Calculated properties

Calculations on tetragonal AgIn3P2Te2 (space group P-4m2) with r2SCAN+rVV10 yield a shear elastic modulus of 20 GPa and a Young's modulus E of 54 GPa.

With r2SCAN, at 300 K with vibrations, we obtain for LiNbO3-type ZnSnO3 an equilibrium volume at 300 K (r2SCAN + phonons) of 11.36 Å³ per atom.

Calculations on orthorhombic ordered Ba0.5Ca0.5F2 (space group Cmc21) with r²SCAN yield a volume per atom of 17.6 Å³ per atom.

Calculations on cubic Sr2CrSbO6 with r2SCAN+U yield a volume per atom of 12.3 Å³ per atom.

Calculations on orthorhombic FeSb2 (space group Pnnm) (no spin) with r²SCAN yield a volume per atom of 19.8 Å³ per atom. Experiment gives FeSb2 (Pnnm) a volume of 20.32 Å³/atom (diffraction).

With r²SCAN, we obtain for rhombohedral RbScTe2 (space group R-3m) a volume per atom of 34.3 Å³ per atom.

Calculations on the (0001) surface of PbSb2O6 (space group P-31m) with r²SCAN yield an E_surf of 0.42 J m-2.

With r²SCAN, we obtain for ThBN (space group Cmcm) a shear elastic modulus of 123 GPa and a Young's modulus E of 305 GPa.

Calculations on FeAl (space group P4/mmm) with the RPA on formation and cohesion (on r2SCAN's orbitals) yield a RPA atomization energy per atom of 3.98 eV/atom and a RPA energy of formation ΔE_f of -0.258 eV/atom. Experimentally, FeAl (B2, Pm-3m) has a formation enthalpy of -50 kJ/mol.

With r²SCAN, we obtain for an orthorhombic Mg2InSbN4(230) slab (space group Pmn21) an E_surf of 1.43 J m-2.

With r²SCAN, we obtain for the (11-1) surface of Ca2Pt2Ge (space group C2/c) a WF of 3.06 eV.

Calculations on Ho3Ga5O12 garnet with r²SCAN (remark: 4f moments left out) yield a magnetic moment of 0.00 μB/atom.

With G0W0@r2SCAN (with r2SCAN's spin-orbit coupling added), we obtain for GaAsS3 (space group Cmc21) a calculated minimum direct band gap (G0W0+SOC) of 2.23 eV and a calculated offset of the smallest direct gap above the band gap in G0W0 with SOC of 0.80 eV.

With r²SCAN, we obtain for Co2Sn3Se3 (space group R-3) a shear elastic modulus of 61 GPa and a Young's modulus E of 150 GPa.

Calculations on NaSnS2 (space group R-3m) with derived from the RPA on the volume (on PBEsol's orbitals) yield a density (RPA) of 3.94 g/cm3.

Calculations on monoclinic CaV3O8 (space group C2/m) with spin-polarised G0W0@HSE06 yield an energy of the lowest unoccupied d state relative to the CBM (G0W0 on HSE06) of 0.00 eV.

Calculations on a monoclinic Ti5TaC6(10-1) slab (space group C2/m) with r²SCAN yield an E_surf of 1.72 J m-2.

Calculations on rhombohedral ScFe6Ge4 (space group R-3m) with r²SCAN yield a maximum magnetic moment on an individual atom of 2.71 μ_B, a saturation magnetization of 0.00 T, a magnitude of the spin polarization at the Fermi level of 0.00 % and an energy by which FM order is favored over the best competing order of -19.9 meV per magnetic atom.

Calculations on L12-ordered CoPt3 with r2SCAN+DMFT at 600 K with a fixed double counting yield a magnetic-ion PDOS normalized to the total DOS at the poorer DMFT gap edge (0 when the gap is absent or determined by a wide band) of 0.00 %.

Calculations on La5Si3 (space group P63/mcm) with r²SCAN yield a maximum magnetic moment on an individual atom of 0.21 μ_B, a saturation magnetization of 0.12 T, a magnitude of the spin polarization at the Fermi level of 35 % and an energy by which FM order is favored over the best competing order of 17 meV per magnetic atom.

With r²SCAN, we obtain for the (110) surface of stishovite (SiO2) (space group P42/mnm) an E_surf of 1.43 J m-2. When SiO2 (phase not stated) is measured, the mean surface energy is 0.287 J/m² (surface free energy in vacuo).

With r²SCAN, we obtain for tetragonal Ti2MoPb (space group P4/mmm) a volume per atom of 17.8 Å³ per atom.

With r²SCAN, we obtain for PdRhO2 delafossite a shear elastic modulus of 59 GPa and a Young's modulus E of 162 GPa.

Calculations on monoclinic AuSe (space group C2/m) with r²SCAN yield a density of 9.14 g/cm3, a signed distance to the hull of all other phases (positive above) of -91 meV per atom and an atomisation energy per atom of 3.09 eV/atom.

Calculations on hexagonal SrP (space group P-62m) with r²SCAN yield a volume per atom of 28.5 Å³ per atom. Experimentally, it has a volume of 28.14 Å³/atom (diffraction).

Calculations on the (01-12) surface of Li3Au2In3 (space group R3m) with r2SCAN+rVV10 yield an E_surf of 0.83 J m-2.

With r²SCAN, we obtain for orthorhombic Sc3Ni3Ga (space group Cmcm) a shear elastic modulus of 35 GPa and a Young's modulus E of 96 GPa.

Calculations on orthorhombic ZnB4O7 (space group Cmcm) with a learned potential, quasi-harmonic to first order, on a structure that the potential relaxed and DFT didn't yield an α_c (300 K, MLIP) of 3.6 ppm/K.

With r²SCAN, we obtain for tetragonal Ba3Ru2O7 (space group I4/mmm) a shear elastic modulus of 68 GPa and a Young's modulus E of 175 GPa.

With the RPA on formation and cohesion (on r2SCAN's orbitals), we obtain for monoclinic PtIn (space group C2/m) (remark: from fcc In) a RPA energy of formation ΔE_f of -0.554 eV/atom.

With PBEsol+DMFT at 600 K, paramagnetic, we obtain for K2NiF4-type Sr2CrO4 (double counting: following, bands: pbesol, kelvin: 600) a DMFT gap in the paramagnetic phase of 0.0 eV, a largest long-lived local moment along one axis in paramagnetic DMFT of 1.90 μ_B and a highest DMFT-calculated instantaneous local moment along the quantization axis of 2.31 μ_B. As measured, Sr2CrO4 (I4/mmm) has a band gap of 0.3 eV (film, in-plane optical conductivity).

Calculations on orthorhombic PdSe2I (space group Pmma) with optB86b-vdW yield a volume per atom of 24.6 Å³ per atom.